* TiSiO4 (Cmmm): PBE (remark: doubtful) mean high-frequency relative permittivity 5.751, direction-averaged n(0) 2.398
* ordered Cd0.5Zn0.5S (Pm, #6), (001) in-plane biaxial strain of +1.5%: HSE06@PBE calculated energy gap 2.39 eV
* fluorite-type CoSi2 (Fm-3m, #225), under uniaxial strain of +3% in the [110] direction: r2SCAN electronic density of states near the Fermi level (within about 0.2 eV) 0.319 states/eV per atom, avg. Fermi velocity v_F 7.798 10⁵ m/s
* 3C-SiC: EDIP (force field) energy relative to the R3m phase 0.00 meV per atom
* TaFe6Si6 (P6/mmm, #191): PW91 (remark: not the ground state; doubtful: it includes the strain energy of another functional's geometry) ΔE_f -0.35 eV atom⁻¹
* GdCuSb (P63/mmc): PBE atomic volume 22.7 A^3/atom
* CoNi (R-3m): r2SCAN (remark: doubtful: it includes the strain energy of another functional's geometry) ΔE_f 0.01 eV atom⁻¹
* YAlSe3 (R32, #155): MACE-MPA-0 (machine-learned potential) atomic volume 25.0 A^3/atom
* Y3InC (Pm-3m): r2SCAN ΔE_f -0.74 eV atom⁻¹
* ordered Ge0.9Si0.1 (R3m, #160): r2SCAN atomic volume 22.6 A^3/atom
* Sr2HfSnO6 (I4/m, #87): MACE-MPA-0 (machine-learned potential) (remark: without LO-TO splitting) ω_max(Γ) 744 cm-1
* TiTa (P4/mmm, #123): PBE electronic density of states near the Fermi level (within about 0.2 eV) 1.554 states/eV per atom
* AgCuGa2O4 (P-6m2): PW91 calculated energy gap 0.46 eV
* TiNbGe4 (F222, #22), under 10 GPa: PBEsol atomic volume 14.7 A^3/atom
* HfPtSe4 (P-3m1, #164), (0001) in-plane biaxial strain of -0.75%: rev-vdW-DF2 unit-cell parameter a 3.708 angstrom, c-axis lattice parameter 11.60 angstrom, mass density 8.290 g/cm3, average nearest-neighbor distance 2.596 angstrom, minimum distance from Pt to its nearest neighbors 2.521 angstrom, maximum distance from Pt to its first-shell neighbors 2.521 angstrom
* ordered Zr0.5Ti0.5O2 (Cmmm, #65), under uniaxial strain of +2.25% in the [010] direction: rigid-ion Morse (force field) atomic volume 11.8 A^3/atom
* AlGaO3 (R3c, #161): LDA atomic volume 8.9 A^3/atom
* α-LiAlO2 (R-3m), +1.5% biaxial strain in the (0001) plane, other dimensions held: PBEsol+D3(BJ) electron band mass 0.50 m₀
* ordered HgS0.75Se0.25 (P3m1, #156): PBE mass density 7.249 g/cm3, average nearest-neighbor distance 2.613 angstrom, unit-cell parameter a 4.291 angstrom, c-axis lattice parameter 28.08 angstrom, Hg-site bond length averaged over the 4 nearest neighbours 2.630 angstrom
* h-MgO (P63/mmc): PET-OMat-S (machine-learned potential) (remark: without LO-TO splitting) ω_max(Γ) 521 cm-1 [measured: MgO (rocksalt, Fm-3m): highest zone-centre phonon 401 cm⁻¹ (powder, IR absorption)]
* SnSe, sheet: PBE average in-plane Young's modulus Y_2D 26.20 N/m
* ScIn2AlO6 (Cm), -0.5% uniaxial strain along [100]: PBE unit-cell parameter a 13.05 angstrom, b 3.275 angstrom, c-axis lattice parameter 6.261 angstrom, mass density 5.054 g/cm3, average nearest-neighbor distance 1.956 angstrom, minimum distance from In to its nearest neighbors 2.008 angstrom
* ScBi2FeO6 (R3, #146): LDA (remark: not the ground state; doubtful) direction-averaged hole mass m_h (harmonic mean) 3.335 m₀
* GeBiSbS4, 2D form: PBEsol ionization potential (IP) 5.74 eV